Ti3TaRu2 (space group P4/mmm) / DFT (r2SCAN) / lattice constant a 3.073 Å / lattice constant c 9.792 Å
BaH4O2Br2 (space group C2/c) / hybrid DFT (HSE06) / lattice constant a 10.56 Å / lattice constant b 7.197 Å / lattice constant c 8.434 Å; vs experiment: a = 10.429, b = 7.195, c = 8.375 Å (297 K, neutron diffraction study, on the paper's own axes)
ordered Sn0.125Si0.875C (space group C2) / DFT (r2SCAN) / lattice constant a 9.908 Å / lattice constant b 4.442 Å / lattice constant c 8.883 Å
Y8GaSe4S3 (space group R-3m), substitutional I on the Se site (ISe) (site 2 of 2), 25% I-doped / DFT (r2SCAN) / lattice constant a 8.075 Å / lattice constant c 20.36 Å / mean distance from the doped site to its 6 nearest neighbours 3.136 Å / change in volume per atom 3.345 %
CsUCuS3 (space group Cmcm), substitutional Cd on the Cu site (CdCu), 16.7% Cd-doped / DFT-PBEsol / lattice constant a 3.939 Å / lattice constant b 15.22 Å / lattice constant c 10.19 Å / mean distance from the doped site to its 4 nearest neighbours 2.501 Å / change in volume per atom 1.755 %
Pt4S2Se3Te3 (space group Cm) / r2SCAN+D3(BJ) / lattice constant a 21.65 Å / lattice constant b 3.814 Å / lattice constant c 6.583 Å / density 9.370 g/cm³ / mean distance to the nearest neighbour 2.514 Å / β of the conventional cell 107.3 °
In7HgP4As4 (space group P1), closely spaced impurity pair / DFT (r2SCAN) / lattice constant a 8.419 Å / lattice constant b 8.457 Å / lattice constant c 12.86 Å / shortest distance between the two Hg atoms 3.974 Å
Cs2ZnP2Se6 (space group P-1), substitutional Ga on the Zn site (GaZn), 1 out of 4 / DFT (r2SCAN) / lattice constant a 7.817 Å / lattice constant b 7.833 Å / lattice constant c 12.86 Å / mean distance from the doped site to its 4 nearest neighbours 2.432 Å / change in volume per atom 0.397 %
Ga4AlP4Sb (space group Cm), substitutional Zn on the Ga site (ZnGa) (site 4 of 4), 1 out of 12 / DFT (r2SCAN) / lattice constant a 13.15 Å / lattice constant b 3.896 Å / lattice constant c 9.727 Å / mean distance from the doped site to its 4 nearest neighbours 2.380 Å / change in volume per atom -0.360 %
V3Mo5N8 (space group P2/m) / DFT (r2SCAN) / lattice constant a 4.852 Å / lattice constant b 2.803 Å / lattice constant c 11.11 Å
wolframite-type InVO4 (space group P2/c), substitutional Se on the In site (Se_In), 1 out of 8 / DFT (r2SCAN) / lattice constant a 4.712 Å / lattice constant b 5.709 Å / lattice constant c 4.974 Å / mean distance from the doped site to its 6 nearest neighbours 2.195 Å / change in volume per atom 1.515 %
MgLa2CoC (space group P4/mmm), Si substituting for C, 1 in 6 / DFT (r2SCAN) / lattice constant a 5.537 Å / lattice constant c 3.749 Å / mean distance from the doped site to its 2 nearest neighbours 2.205 Å / change in volume per atom 4.832 %
Mg7Al (space group I4/mmm) / DFT (r2SCAN) / lattice constant a 4.419 Å / lattice constant c 17.73 Å
Ba2UMnO6 (space group Fm-3m) / DFT-PBEsol / lattice constant a 8.358 Å; vs experiment: a = 8.52 Å (experimental value quoted from Galasso)
YSc3Al2N6 (space group P2/m) / DFT (r2SCAN) / lattice constant a 5.470 Å / lattice constant b 3.146 Å / lattice constant c 7.700 Å
In3Se4 (space group R-3m) / rVV10 / lattice constant a 4.100 Å / lattice constant c 38.16 Å; vs experiment: a = 3.964, c = 39.59 Å (layered rhombohedral)
Ba2In7Al (space group P-4m2) / DFT (r2SCAN) / lattice constant a 4.925 Å / lattice constant c 12.12 Å
ScAlGe (space group I4/mmm), substitutional Zn on the Ge site (ZnGe), 1 out of 10 / DFT-PBEsol / lattice constant a 3.925 Å / lattice constant c 13.71 Å / mean distance from the doped site to its 9 nearest neighbours 2.744 Å / change in volume per atom 0.188 %
Al5SiAs2Sb4 (space group Cm), two widely spaced dopants / DFT (r2SCAN) / lattice constant a 14.62 Å / lattice constant b 8.673 Å / lattice constant c 12.56 Å / shortest distance between the two Si atoms 5.990 Å
NbSi4C5 (space group I-4m2), substitutional Ge on the C site (GeC) (site 2 of 3), 1 out of 25 / DFT (r2SCAN) / lattice constant a 3.161 Å / lattice constant c 22.96 Å / mean distance from the doped site to its 4 nearest neighbours 2.202 Å / change in volume per atom 3.111 %
LaY4As5 (space group C2/m) / DFT (r2SCAN) / lattice constant a 13.84 Å / lattice constant b 4.173 Å / lattice constant c 10.23 Å / density 5.616 g/cm³ / mean distance to the nearest neighbour 2.918 Å / β of the conventional cell 119.5 °
Ca4IrO6 (space group R-3c), substitutional Ba on the Ca site (BaCa) (6-fold site), 1 out of 16 / DFT (r2SCAN) / lattice constant a 9.352 Å / lattice constant c 11.43 Å / mean distance from the doped site to its 6 nearest neighbours 2.532 Å / change in volume per atom 2.292 %
UPb2TeO8 (space group P2_1/c) / hybrid DFT (HSE06) / lattice constant a 5.798 Å / lattice constant b 7.839 Å / lattice constant c 7.970 Å / density 8.324 g/cm³ / mean distance to the nearest neighbour 1.967 Å / β of the conventional cell 90.02 °; vs experiment: a = 5.742, b = 7.789, c = 7.928 Å (296 K, X-ray diffraction, on the paper's own axes)
TiFe2Al5 (space group I4/mmm), substitutional Ge on the Al site (GeAl) (13-fold site), 1 out of 20 / DFT (r2SCAN) / lattice constant a 3.853 Å / lattice constant c 15.17 Å / mean distance from the doped site to its 13 nearest neighbours 2.772 Å / change in volume per atom -0.165 %
ZrGeO4 (space group C2/c), substitutional Ru on the Zr site (RuZr), 1 out of 4 / DFT (r2SCAN) / lattice constant a 6.825 Å / lattice constant b 10.71 Å / lattice constant c 4.910 Å / mean distance from the doped site to its 8 nearest neighbours 2.250 Å / change in volume per atom 0.134 %
Fe12CoGe3 (space group Pm-3m) / DFT-PBEsol / lattice constant a 5.629 Å
Ba2Zn7In (space group C222) / DFT (r2SCAN) / lattice constant a 6.400 Å / lattice constant b 6.404 Å / lattice constant c 11.11 Å
WOBr2I2 (space group C2/m), substitutional S on the Br site (SBr), 10% S-doped / r2SCAN+rVV10 / lattice constant a 13.26 Å / lattice constant b 3.752 Å / lattice constant c 9.141 Å / mean distance from the doped site to its nearest neighbour 2.135 Å / change in volume per atom 0.132 %
CuB2C8N8 (space group C2/m) / r2SCAN+D3(BJ) / lattice constant a 13.12 Å / lattice constant b 7.256 Å / lattice constant c 5.913 Å / density 1.734 g/cm³ / mean distance to the nearest neighbour 1.237 Å / β of the conventional cell 93.72 °
L12 Pt3Sn (space group Pm-3m), substitutional Zn on the Sn site (ZnSn), 25% Zn-doped / DFT (r2SCAN) / lattice constant a 3.992 Å / mean distance from the doped site to its 12 nearest neighbours 2.795 Å / change in volume per atom -2.487 %
Nb2Co3Sn, (10-10)-cut slab, ≈9-Å-thick layer, indices in the ordered crystal's lattice basis / DFT-PBEsol / lattice constant a 4.977 Å / lattice constant b 7.768 Å / mean distance to the nearest neighbour 2.371 Å / height between the outermost atoms 7.364 Å
SrTa2Nb2O6 (space group P4/mmm), substitutional Mo on the Ta site (MoTa), 1 out of 6 / DFT (r2SCAN) / lattice constant a 4.160 Å / lattice constant c 8.063 Å / mean distance from the doped site to its 5 nearest neighbours 2.109 Å / change in volume per atom -0.221 %